crystal & symmetry & measured & method & remark & volume [Å³ per atom] \\
\hline
ordered Mg0.5Cd0.5IrRhAl & P-4m2 & - & PET-OMat-S (machine-learned potential) & - & 14.8 \\
SrSnZnSb2 & Cmc21 & - & PET-OMat-S (machine-learned potential) & - & 30.0 \\
La3Pt2Ge4 & C2/m & - & PBEsol & - & 22.5 \\
Hf5TiPdSb & Pmm2 & - & HISS & - & 20.1 \\
AgSbS2 & P2/c & AgSbS2 (C2/c): volume 23.17 Å³/atom (diffraction) & PBEsol & - & 20.8 \\
TaW3S6Se2 & P-6m2 & - & rVV10 & - & 19.6 \\
Ga2Al & P4/mmm & - & GAM & doubtful: it relaxed to a cell whose proportions differ from the given one's by over 8% & 18.3 \\
Nb3VS10 & Pm & - & HSE06+D3 & - & 27.9 \\
NbSnPb & Cc & - & HSE06 & - & 23.1 \\
CrMoFe8Rh2 & P-4m2 & - & PBEsol & doubtful & 11.6 \\
A15 Nb3Ga & Pm-3n & volume 17.21 Å³/atom (diffraction) & PET-MAD-S 1.6 (machine-learned potential) & - & 17.4 \\
Ta5Sb4 & I4/m & volume 20.62 Å³/atom (293 K, diffraction) & r²SCAN & - & 21.1 \\
Ir3Co2 & R-3m & - & PET-OMat-S (machine-learned potential) & - & 13.2 \\
RuB & Immm & - & PET-OMAD-S (machine-learned potential) & - & 10.1 \\
Ca2Ag2SeTeF2 & P4mm & - & PBEsol & - & 18.9 \\
NbW4Mo & P3m1 & - & PBEsol & - & 15.9 \\
Sc6MoAs2 & P-62m & - & r²SCAN & - & 20.6 \\
Pd2AuZn & P4/mmm & - & r²SCAN & - & 15.1 \\
BeCd4Se2S3 & C2 & - & r²SCAN & - & 24.0 \\
Cs2BaHg2S4 & C2/m & - & PBEsol & - & 31.3 \\
K2Li2TiS4 & P1 & - & MACE-MPA-0+D3(BJ) (machine-learned potential) & - & 23.0 \\
SnSi4C3Ge2 & Imm2 & - & r2SCAN+rVV10 & - & 16.0 \\
LiCuAlGaSe4 & I-4 & - & r2SCANh & - & 22.1 \\
Au2CuSn4 & C2/m & - & PBEsol & - & 22.3 \\
ordered Cd0.75Zn0.25S0.25Se0.75 & Amm2 & - & PBEsol & - & 25.8 \\
ScHfZnIn & P4mm & - & MACE-MPA-0 (machine-learned potential) & - & 20.2 \\
In4GaAs5 & I4/m & - & PBEsol & - & 21.8 \\
CsAgO & I4/mmm & volume 26.96 Å³/atom (diffraction) & r2SCAN+D3(BJ) & - & 26.5 \\
BaMgSnAs2 & Cmc21 & - & PBEsol & - & 27.4 \\
MoWRu4Ni4 & Amm2 & - & HSE06 & - & 12.6 \\
ordered Zn0.75Cd0.25S0.25Te0.75 & R3m & - & Stillinger-Weber (force field) & - & 27.4 \\
NiRe2O8 & P-3m1 & - & r2SCAN+rVV10 & - & 15.0 \\